crystal; symmetry; system; experiment; theory; remark; result
CoPt; P4/nmm, No. 129; -; CoPt (phase not stated): Young's modulus 196.13 GPa (tempered after quenching, partly ordered); r2SCAN; -; "DOS within ~0.2 eV of EF 0.873 states/eV per atom; mean Fermi velocity ⟨vF⟩ 4.057 10⁵ m/s; spin polarisation of the electronic states near the Fermi level -65.26 %; G_Hill 91.64 GPa; Hill Young's modulus EH 243.8 GPa; C11 388.6 GPa"
Ag₃PO₄ (silver phosphate); Pnma, No. 62; -; -; r2SCAN; -; CBM effective mass 0.42 m_0
Ag₂GeS₃; Imm2, No. 44; -; Ag2GeS3 (Cmc21): volume 22.06 Å³/atom (diffraction); PBEsol; -; atomic volume 22 Å³/atom
CuGeP₂; Ama2, No. 40; -; -; PBEsol; -; atomic volume 19 Å³/atom
CaLi₂Ga; Fm-3m, No. 225; -; -; HSE06; -; "polycrystalline transverse sound velocity 2.328 km/s; Debye temperature from elastic constants 284.7 K"
CdHgZn₄S₆; P3m1, No. 156; -; -; PBEsol; -; "mass density 5.022 g/cm3; avg. NN distance rNN 2.365 Å; lattice parameter a 3.887 Å; c lattice constant 19.38 Å; mean first-shell distance at the S site 2.383 Å"
SrMoO3; Imma; +0.8% biaxial strain in the (001) plane; -; PET-OMAD-S (machine-learned potential); -; "energy relative to the unstrained structure 1.222 meV/atom; mean in-plane stress (negative in compression) 2.082 GPa"
Mn₃CrCoGe₃; P6₃22, No. 182; -; -; MACE-MPA-0 (machine-learned potential); -; lowest zone-center optical phonon frequency (negative if imaginary) 82.44 cm⁻¹
C₄H₈N₂S₃; P2₁, No. 4; under an applied pressure of 3 GPa; -; r²SCAN+D3(BJ); -; atomic volume 10 Å³/atom
KSrBi; P4/nmm, No. 129; -; -; HSE06; -; "calculated direct band gap 1.231 eV; directional harmonic mean hole mass ⟨1/mh*⟩⁻¹ 2.856 m_0; median optical transition energy E_med 3.558 eV"
Cd5ZnS2Te4; Cm; -; -; LDA; doubtful: it includes the strain energy of another functional's geometry; enthalpy of formation -0.4 eV atom⁻¹
SrAsH; R3m, No. 160; -; -; r2SCAN; -; "threshold energy for strong absorption (10 per micrometer) 2.199 eV; R at 589 nm 28.63 %; refractive index n (λ = 589 nm) 3.272; k (589 nm) 0.297; refractive index n (λ = 193 nm) 1.905; k (193 nm) 1.899"
Cu₂SiTe₃; Cm, No. 8; chemically ordered, Imm2; -; BEEF-vdW; doubtful: it includes the strain energy of another functional's geometry; relative energy vs. Cc ordering 2.216 meV/atom
La2Cu2O5; Pbam; -; -; r2SCAN; -; DOS within ~0.4 eV of EF 0.238 states/eV per atom
MgBeSe₂; I-42d, No. 122; -; -; HSE06; -; calculated direct band gap 3.684 eV
Cr₂Co; Fd-3m, No. 227; cell parameters taken from Cr₂Ru; -; WC; -; total magnetic moment per atom 0.2 μ_B/atom
SnS (tin monosulfide); P6₃mc, No. 186; -; SnS (Pnma): volume 24.54 Å³/atom (diffraction); mBEEF; -; atomic volume 31 Å³/atom
LaCdPS; R-3m, No. 166; -; -; PBEsol; -; "C13 44.36 GPa; C33 98.57 GPa; C44 30.69 GPa; VRH Poisson's ratio 0.315; longitudinal sound velocity vl (polycrystalline) 4.364 km/s; polycrystalline transverse sound velocity 2.269 km/s"
ZrRuSi; Pnma, No. 62; -; -; LDA; doubtful: it includes the strain energy of another functional's geometry; enthalpy of formation -0.9 eV atom⁻¹
Ta₆Pd₇; R-3m, No. 166; -; -; PBEsol; -; incompressibility 230 GPa
VS2; P-6m2; -; -; rev-vdW-DF2; -; "R at 589 nm 43.51 %; refractive index n (λ = 589 nm) 3.514; k (589 nm) 2.122; refractive index n (λ = 193 nm) 1.150; k (193 nm) 1.757"
CrRh₂Pb; I4/mmm, No. 139; biaxial ε∥ = -1%, (001) plane; -; LDA (VWN); -; total magnetic moment per atom 0.0 μ_B/atom
Cu₄P₂O₉; Pnma, No. 62; -; Cu4P2O9 (P-1): volume 11.25 Å³/atom (diffraction); r2SCAN; -; atomic volume 11 Å³/atom
Y₃TiCo₈; R3m, No. 160; -; -; optB88-vdW; -; calculated VBM–CBM gap 0.0 eV
NbIr₂Al₅; I4/mmm, No. 139; -; -; PBEsol; -; enthalpy of formation -0.6 eV atom⁻¹
Ru₂Co₂Ni₅; C2/m, No. 12; -; -; PBEsol+DMFT; -; "maximum dynamically screened moment of a d shell in the paramagnetic state 0.641 μ_B; largest equal-time local magnetic moment of any d shell 1.593 μ_B; mass enhancement m*/m 1.782"
hexagonal zirconium monoxide; -; -; -; HSE06; -; calculated VBM–CBM gap 0.0 eV
Co5Ni3; Cmmm; +1.5% uniaxial strain along [100]; -; PBEsol; -; total magnetic moment per atom 1.3 μ_B/atom
Na₂InFeO₄; P2/m, No. 10; -; -; PBEsol; -; highest spin moment of any atom 3.891 μ_B
PtNi; Pmmn, No. 59; uniaxial strain ε = +1% along [001]; unstrained Ni0.5Pt0.5 (alloy, Fm-3m): saturation moment per atom 0.22 μB (average moment per atom); PBEsol; -; total magnetic moment per atom 0.5 μ_B/atom
InGaSe2; Fd-3m; -; -; HSE06; doubtful: it includes the strain energy of another functional's geometry; enthalpy of formation -0.4 eV atom⁻¹
Sn₃Pb₅O₈; I4mm, No. 107; -; -; SevenNet-l3i5 (machine-learned potential); -; enthalpy of formation -1.2 eV atom⁻¹